{"formula": "BaSr2CaO4", "sg": "Cmmm, #65", "xc": "SCAN+rVV10", "V/N [A^3/atom]": 17.1}
{"formula": "GeSbSe3", "sg": "R-3", "xc": "BEEF-vdW", "V/N [A^3/atom]": 30.3}
{"formula": "TiZrCrMo3", "sg": "R3m, #160", "xc": "PET-OMat-S (machine-learned potential)", "V/N [A^3/atom]": 16.8}
{"formula": "Ca3SnS4", "sg": "P4/mmm, #123", "case": "P = 6 GPa", "xc": "PET-MAD-S 1.6 (machine-learned potential)", "V/N [A^3/atom]": 21.7}
{"formula": "LaAuAs", "sg": "P63/mmc", "xc": "r2SCAN+D3(BJ)", "V/N [A^3/atom]": 23.4}
{"formula": "YNiB2", "sg": "Amm2, #38", "case": "[100] axis strained uniaxially by +0.75%", "xc": "HSE06", "V/N [A^3/atom]": 13.6}
{"formula": "AlSn2GeC3N", "sg": "Pm, #6", "xc": "r2SCAN", "V/N [A^3/atom]": 13.6}
{"formula": "Sn3Sb2Se6", "sg": "P-31m, #162", "xc": "PBEsol", "V/N [A^3/atom]": 27.9}
{"formula": "CsRbO2", "sg": "Imm2, #44", "xc": "PBEsol", "V/N [A^3/atom]": 23.6}
{"formula": "InGa2AsSb2", "sg": "P3m1, #156", "case": "(10-10) biaxial strain, ε = -3%", "xc": "PBEsol", "V/N [A^3/atom]": 27.5}
{"formula": "Ta2Ge3", "sg": "I4/mmm, #139", "xc": "r2SCAN", "V/N [A^3/atom]": 16.3}
{"formula": "TiNbN2", "sg": "Pmm2, #25", "xc": "PET-MAD-S 1.6 (machine-learned potential)", "V/N [A^3/atom]": 10.2}
{"formula": "MgMnSn", "sg": "P4/nmm, #129", "xc": "LDA", "V/N [A^3/atom]": 18.1}
{"formula": "K3F2Cl", "sg": "Immm, #71", "xc": "PBEsol", "V/N [A^3/atom]": 23.5}
{"formula": "Cu3AlGa2O6", "sg": "C2/m, #12", "xc": "PBEsol", "V/N [A^3/atom]": 10.6}
{"formula": "MgZnCdS3", "sg": "P1, #1", "xc": "PBEsol", "V/N [A^3/atom]": 22.0}
{"formula": "TaRuAgNi", "sg": "Pmmm, #47", "xc": "LDA", "V/N [A^3/atom]": 13.9}
{"formula": "NaCl-type cadmium selenide", "xc": "PBEsol", "V/N [A^3/atom]": 22.4, "lab value": "CdSe (P63mc): volume = 28.05 Å³/atom (diffraction)"}
{"formula": "lithium aluminum selenide", "sg": "I-42d, #122", "xc": "AM05", "V/N [A^3/atom]": 23.3}
{"formula": "InAl2PBi2", "sg": "P3m1, #156", "xc": "PBEsol", "V/N [A^3/atom]": 29.5}
{"formula": "CsAcSeTe", "sg": "R3m, #160", "case": "[0001] axis strained uniaxially by -1.6%", "xc": "r2SCAN", "V/N [A^3/atom]": 42.4}
{"formula": "titanium monoselenide", "sg": "P-6m2, #187", "xc": "HSE06", "V/N [A^3/atom]": 16.7, "lab value": "TiSe (P63/mmc): volume = 17.06 Å³/atom (diffraction)"}
{"formula": "PbZn3SSe3", "sg": "Cm, #8", "xc": "PBEsol", "V/N [A^3/atom]": 23.9}
{"formula": "GeSi5C2", "sg": "Pmm2, #25", "case": "[100] axis strained uniaxially by +2.4%", "xc": "mBEEF", "V/N [A^3/atom]": 14.9}
{"formula": "VNi5", "sg": "C2/m", "case": "+1.5% uniaxial strain along [001]", "xc": "PBEsol", "V/N [A^3/atom]": 10.7}
{"formula": "LaZn3Si", "sg": "P4mm", "xc": "PBEsol", "V/N [A^3/atom]": 18.2}
{"formula": "PbZnS2", "sg": "Pmn21, #31", "xc": "HSE06", "V/N [A^3/atom]": 26.1}
{"formula": "WRuCo2", "sg": "I-4m2, #119", "xc": "PET-OMat-S (machine-learned potential)", "V/N [A^3/atom]": 12.7}
{"formula": "HfSi2GeO8", "sg": "Cmm2, #35", "xc": "r2SCAN", "V/N [A^3/atom]": 9.3}
{"formula": "full-Heusler HfCo2Sn", "xc": "HISS", "V/N [A^3/atom]": 15.4, "lab value": "volume = 15.03 Å³/atom (diffraction)"}
{"formula": "TiAl3-type TaPd3", "case": "(001) biaxial strain, ε = +1.5%", "xc": "r2SCAN", "V/N [A^3/atom]": 15.4, "lab value": "unstrained TaPd3 (I4/mmm): volume = 15.01 Å³/atom (diffraction)"}
{"formula": "NiAlH6", "sg": "R-3", "xc": "BEEF-vdW", "remark": "doubtful: it relaxed to a cell whose proportions differ from the given one's by over 8%", "V/N [A^3/atom]": 8.8}